KCNS (Pbcm), +3% uniaxial strain along [100]; DFT (PBEsol); atomic volume 20.8 Å³ per atom [observed: unstrained KCNS (Pbcm): volume 20.93 Å³/atom (diffraction)]
double perovskite Ba2CdWO6; r2SCAN meta-GGA; bulk modulus 135 GPa
Sn3PbO8 (Pm), -2% biaxial strain in the (001) plane; r2SCAN meta-GGA; median photon energy of the optical transitions 8.020 eV; energy relative to the unstrained structure 4.927 meV atom⁻¹; average of the two in-plane principal stresses (tension taken as positive) -3.056 GPa
Y2TiMoCSi2 (#8); DFT (PBEsol); formation enthalpy -0.68 eV atom⁻¹